Computed values

DFT (PBEsol) gives CoNi4Si10 in Immm a B0 of 163 GPa.
Experimentally, Ni (Fm-3m) has a bulk modulus of 190 GPa (fcc). DFT (PBE) predicts that face-centered cubic Ni has a B0 of 195 GPa.
PET-OMat-S (machine-learned potential) gives YPtSn in F-43m a B0 of 84 GPa.
rigid-ion Morse (force field) gives Mg4O8SiTi in #156 a B0 of 105 GPa.
DFT (r2SCAN) gives HfOS in #198 a B0 of 151 GPa.
MACE-MPA-0 (machine-learned potential) predicts that MoAg in Cmmm has a B0 of 183 GPa.
MACE-MPA-0 (machine-learned potential) gives Ag2CuSn in #119 a B0 of 73 GPa.
SevenNet-l3i5 (machine-learned potential) gives CoFeNiPd in #47 a B0 of 163 GPa.
GFN1-xTB (tight binding) gives AsGa2In2N3 in #25 a B0 of 77 GPa.
DFT (r2SCAN) gives PtSi in P4/nmm a B0 of 196 GPa.
PBE+D3(BJ) gives KSr2AsCl2 in P-6m2 a B0 of 29 GPa.
DFT (PBEsol) predicts that CdMg2O4Zn in #8 has a B0 of 159 GPa.
Experimentally, HfO2 (PbCl2 type, Pnma) has a bulk modulus of 340 GPa. PET-OMAD-S+D3(BJ) (machine-learned potential) gives HfO2 in P42/nmc a B0 of 197 GPa.
MACE-MPA-0 (machine-learned potential) predicts that PbRu3O8 in C2/m has a B0 of 166 GPa.
DFT (PBE) gives Li3LaPAs in P3m1 a B0 of 54 GPa.
In experiments on unstrained CoAl (Pm-3m), the bulk modulus is 162 GPa. MACE-MPA-0 (machine-learned potential) gives CoAl in Pm-3m (on the lattice of RhAl) a B0 of 75 GPa.
PET-OMAD-S+D3(BJ) (machine-learned potential) gives Ag2AlGaS4 in I-4 a B0 of 77 GPa.
PET-OMat-S (machine-learned potential) predicts that IN2ScV2 in #187 has a B0 of 112 GPa.
PET-MAD-S 1.6 (machine-learned potential) predicts that AsBi3Zn6 in #166 has a B0 of 49 GPa.
CHGNet 0.3.0 (machine-learned potential) predicts that CdCo2O3 in Cm has a B0 of 90 GPa.
As measured, CNb (Fm-3m) has a bulk modulus of 300 GPa (ultrasonic). DFT (PBEsol) gives CNb in #187 a B0 of 287 GPa.
DFT (PBEsol) predicts that O3PdPt3Te in #6 has a B0 of 134 GPa.
PET-OMat-S (machine-learned potential) predicts that Hf2NbSi4Ti in #47 has a B0 of 132 GPa.
Experimentally, HfN (rock salt, Fm-3m) has a bulk modulus of 306 GPa. DFT (PBEsol) predicts that B3 HfN has a B0 of 209 GPa.